Simulation summary

Al2SbSe (R3m) | r2SCAN+D4 | density 3.87 g/cm³ | energy above competing phases 134 meV/atom | states at Fermi level 0.02 per eV per atom
FeGa4 (Im-3m), isolated Cu solute atom | DFT (r2SCAN) | heat of solution of Cu 0.46 eV | heat of solution of Cu at saturation 0.76 eV | change of volume by one atom of Cu -5.4 Å³ | excess of the heat at saturation over that from the element 0.30 eV
SrCa3Zr16C12N8 (R-3m), (01-15) surface | RPBE | adsorption energy of N by RPBE -0.50 eV
Li2Ni4GeSi (Pmmn) | r2SCAN+rVV10 | volume 10.6 Å³ per atom
Hf5TaC4 (C2/m) | DFT (r2SCAN) | bulk modulus 194 GPa
ScSbS3 (Pnma) | DFT (r2SCAN) | bulk modulus 30 GPa
CaCdGe2N4 (Pc), against: water | G0W0 from r2SCAN | calculated band gap by G0W0 2.85 eV
CaSe (R-3m), (01-12) surface plane | DFT (r2SCAN) | ionization potential 5.56 eV
Ca7Ag24BeF48 (Cm) | DFT (r2SCAN) (remark: the magnetic order is undecided) | largest atomic moment 0.48 μB | magnetisation 0.08 T | lead of parallel spins over the best other order -1 meV per magnetic atom
CuFeS2 (Pna2_1) | DFT (r2SCAN) | formation energy -0.53 eV per atom [experimental value: CuFeS2 (tetragonal, I-42d): formation enthalpy = -190.4 kJ/mol (298 K)]
Lu6Y6Ni2CuGa3Ge6 (P2_1/m) | DFT (r2SCAN) | shear modulus 50 GPa | Young's modulus 124 GPa
(AsH3)(H2S)3(As4S4)4 (P1) | hybrid DFT (HSE06) | calculated band gap 2.74 eV
SrPb2NdGaTi3O12 (P1) | the Hubbard-I limit (on PBEsol, with multiplets scaled to measurement) | f ion's valence in the Hubbard-I limit 3 | energy to bring an electron from the filled bands into the f shell, in the Hubbard-I limit 4.4 eV
K2BaGa4Si8Te24 (P422) | r2SCAN+rVV10 | bulk modulus 16 GPa
VRhGa2 (P4/nmm) | DFT (r2SCAN) | calculated band gap 0.00 eV
Sr16Cr7W8SbO48 (P1) | r2SCAN+U | net magnetic moment 0.16 μB per atom
Bi2Mg8O11 (P2_1) | r2SCAN+U | volume 11.2 Å³ per atom
Co7CrAs16O48 (C2/m) | r2SCAN+U | volume 10.0 Å³ per atom
CuPt7Sn8Te8 (P1) | r2SCAN+rVV10 | density 10.20 g/cm³ | energy above competing phases 30 meV/atom | cohesive energy 4.45 eV/atom | states at Fermi level 0.18 per eV per atom
Mg4Zn3O7 (Cmmm) | DFT (r2SCAN) | bulk modulus 178 GPa
CuAlSi2P4 (Pmn2_1) | hybrid DFT (HSE06) | calculated least direct gap 1.33 eV
Ca3Te2Se (P6_3/mmc) | r2SCAN+rVV10 | bulk modulus 45 GPa
Rh5Bi8 (P-1), (10-1) surface plane | DFT (r2SCAN) | work function 3.95 eV
TiGaAl2 (I4/mmm), (110) surface plane | DFT (r2SCAN) | work function 4.17 eV
CuAlGe2P4 (I-4) | DFT (r2SCAN) | density 3.85 g/cm³ | cohesive energy 3.90 eV/atom
Cs2Cu2TiGeO6 (P2/c) | an optimally tuned hybrid (PBE-based, with a spin-orbit correction) | calculated excess of the least direct gap over the band gap, by the optimally tuned hybrid 0.24 eV
KLiTlGaF6 (F-43m), (111) surface plane, another cut | DFT (r2SCAN) (remark: may be polar) | surface energy 0.69 J/m²
Bi2Se (P-3m1), (0001) surface, another cut | r2SCAN+rVV10 | surface energy 0.25 J/m²
BiRhO3 (Pnma) | DFT (r2SCAN) (remark: with spin-orbit coupling) | energy above competing phases 34 meV/atom
MgSeO3 (Pnma) | hybrid DFT (HSE06) | calculated least direct gap 5.93 eV
Ba3Lu2O5Cl2 (I4/mmm) | DD-RSH-CAM with spin-orbit coupling | calculated excess of the least direct gap over the band gap by DD-RSH-CAM 0.00 eV
Tl2PdSnSe4 (I4/mcm), (100) surface plane | DFT (r2SCAN) | surface energy 0.18 J/m²